formula; space group; functional; result; experiment
SbS2; C2/m; r2SCAN; high-frequency dielectric constant 10.68; -
tantalum vanadium oxide (TaVO5); P4/n; r2SCAN+U; "high-frequency dielectric constant 4.97; minimum optical phonon frequency at q = 0 72 cm⁻¹; highest Γ-point phonon frequency including LO–TO splitting 1028 cm⁻¹; lowest polar phonon frequency 176 cm⁻¹; static birefringence 2.15"; -
β-bismuth oxide; -; r2SCAN; "high-frequency dielectric constant 5.71; min. optical phonon freq. 30 cm⁻¹; highest Γ-point phonon frequency including LO–TO splitting 646 cm⁻¹; lowest polar phonon frequency 48 cm⁻¹; negative-permittivity bandwidth in the 30–330 cm⁻¹ range 18 cm⁻¹"; -
alpha-PbO2-type germanium dioxide; -; HSE06; "high-frequency dielectric constant 3.93; minimum optical phonon frequency at q = 0 200 cm⁻¹; highest Γ-point phonon frequency including LO–TO splitting 834 cm⁻¹"; GeO2 (P42/mnm): electronic permittivity 4.4 (along c)
Cs2KBa2W2O8(AsO4); P-1; r2SCAN0; "high-frequency dielectric constant 2.52; minimum optical phonon frequency at q = 0 26 cm⁻¹; highest Γ-point phonon frequency including LO–TO splitting 987 cm⁻¹"; -
La8LuSc5Al2O24; P-1; r2SCAN; "high-frequency dielectric constant 4.55; minimum optical phonon frequency at q = 0 64 cm⁻¹; highest Γ-point phonon frequency including LO–TO splitting 706 cm⁻¹; mean polar phonon frequency 140 cm⁻¹"; -
MgSc(CN2)N; R3m; r2SCAN; "high-frequency dielectric constant 4.84; minimum optical phonon frequency at q = 0 146 cm⁻¹; highest Γ-point phonon frequency including LO–TO splitting 2284 cm⁻¹"; -
hafnium tin carbide (HfSnC6); P6_3mc; r2SCAN; "high-frequency dielectric constant 6.42; minimum optical phonon frequency at q = 0 62 cm⁻¹; highest Γ-point phonon frequency including LO–TO splitting 1966 cm⁻¹; mean polar phonon frequency 216 cm⁻¹"; -